Simulation summary

Nb2ReS6 (#8) by vdW-DF3-opt2 => average DOS within approximately ±0.2 eV of the Fermi level 0.429 states/eV per atom
A15 Mo3Si (#223), -1.5% biaxial strain in the (001) plane by DFT-PBEsol (remark: doubtful) => average DOS within approximately ±0.2 eV of the Fermi level 0.486 states/eV per atom
hexagonal CdS by DFT-PBEsol (remark: doubtful) => direction-averaged optical dielectric constant 6.285, mean long-wavelength refractive index 2.507; vs experiment: electronic permittivity = 5.2 (wurtzite, averaged), refractive index = 2.5 (visible spectrum)
CTe2 (R-3m) by SevenNet-0+D3(BJ) (machine-learned potential) (remark: doubtful: it relaxed to a cell whose proportions differ from the given one's by over 8%) => K_0 21 GPa
AlN2Ti3 MAX phase by MS0 => average DOS within approximately ±0.4 eV of the Fermi level 0.430 states/eV per atom
CoP2Ru (#11) by SCAN+rVV10 => average DOS within approximately ±0.2 eV of the Fermi level 0.284 states/eV per atom
CoNi3Ti4 (#8), Cm order with 50% unlike pairs by hybrid DFT (HSE06) => average DOS within approximately ±0.4 eV of the Fermi level 0.487 states/eV per atom
Pb3SSeTe (#156) by DFT-PBEsol => atomic volume 29.0 Å^3/atom
Ag4HfSc3 (#139), I4/mmm order with 42% unlike pairs by PET-OMat-S (machine-learned potential) => heat of formation -0.18 eV per atom
HgSn2Te5Zn2 (#160) by MACE-MPA-0 (machine-learned potential) => heat of formation -0.26 eV per atom
Mg6S2SeTe3 (#156) by DFT-PBEsol => calculated lowest direct band-gap energy E_dir 1.476 eV
SrHgGeSe4 (Ama2) by DFT (r2SCAN) => unit cell dimension a 10.95 angstrom, cell parameter along the b axis 10.86 angstrom, unit cell dimension c 6.721 angstrom, crystallographic density D_x 5.624 g/cm³, nearest-neighbor distance averaged over all atoms 2.512 angstrom; vs experiment: a = 10.838, b = 10.746, c = 6.638 Å (293 K, diffraction, on the paper's own axes), density = 5.814 g/cm³ (orthorhombic, 153 K, calculated from the unit cell)
InAl4NSb4 (I-4), at 1 GPa by hybrid DFT (HSE06) => K_0 75 GPa
Co5Fe5NiPt (#44) by MACE-MPA-0 (machine-learned potential) => Voigt–Reuss–Hill shear modulus 78.00 GPa, E_VRH 207.1 GPa, Poisson's ratio (Hill) 0.328, polycrystalline longitudinal sound velocity 5.650 km/s, shear sound speed (polycrystalline) 2.860 km/s, θ_D^el 416.8 K
Mg2SrTe3 (#164) by PET-OMat-S (machine-learned potential) => lowest optical phonon frequency at Γ (imaginary shown as negative) 44.35 1/cm
Sc2PBi (P63/mmc) by TM => heat of formation -1.13 eV per atom
Al2As2B3N3 (#160) by rev-vdW-DF2 => atomic volume 11.1 Å^3/atom
CaRh3Si2 (#191) by hybrid DFT (HSE06) => average DOS within approximately ±0.2 eV of the Fermi level 0.239 states/eV per atom, Voigt–Reuss–Hill shear modulus 93.89 GPa, E_VRH 237.2 GPa, elastic modulus C11 266.8 GPa, elastic modulus C12 75.70 GPa, elastic modulus C13 128.1 GPa
AgAlCuNi (#47) by PET-OMat-S (machine-learned potential) => lowest optical phonon frequency at Γ (imaginary shown as negative) 103.9 1/cm
BI3 (#176), at 8 GPa by DFT (LDA) => atomic volume 25.8 Å^3/atom; vs experiment: BI3 (P63/m) at ambient pressure: volume = 38.96 Å³/atom (diffraction)
CeMgOP (#166) by MACE-MPA-0 (machine-learned potential) (remark: without LO-TO splitting) => highest Γ-point phonon frequency 339 1/cm
Pd4V5W3 (#107), I4mm order with 67% unlike pairs by DFT (r2SCAN) => average DOS within approximately ±0.4 eV of the Fermi level 0.761 states/eV per atom, ΔE relative to the I4mm ordered structure (50% unlike pairs) -43.18 meV/atom
Fe9Mo3Co2 (Amm2), at 15 GPa by PET-OMat-S (machine-learned potential) => atomic volume 11.3 Å^3/atom
B2In (#191) by RPA@r2SCAN => heat of formation 0.48 eV per atom
As2FeHf4Zr2 (#38), -2% uniaxial strain along [010] by DFT (r2SCAN) => d_max from Zr to its first coordination shell 2.556 angstrom, mean ε_trans 0.676 %
Cr3Sn (#223), on the lattice of Mo3Sn by WC => average DOS within approximately ±0.2 eV of the Fermi level 1.295 states/eV per atom, largest local spin magnetic moment μ_spin 0.000 μB
AlMg3Pd4 (#139) by DFT-PBEsol => atomic volume 15.1 Å^3/atom
In6S3Se2Te (#156), -3% uniaxial strain along [11-20], other dimensions held by optPBE-vdW => calculated bandgap 0.00 eV
Hg5SeTe4 (I-4m2) by DFT-PBEsol => atomic volume 33.6 Å^3/atom
Te (Pm-3m) by GW (G₀W₀@PBEsol) => average DOS within approximately ±0.2 eV of the Fermi level 0.548 states/eV per atom, avg. Fermi velocity v_F 16.02 10⁵ m/s
Fe2Nb3Ni (#139) by SevenNet-l3i5 (machine-learned potential) => K_0 175 GPa
AgAuTi (#107), on the lattice of ScAuAg by DFT-PBEsol => total magnetic moment per atom 0.15 μ_B/atom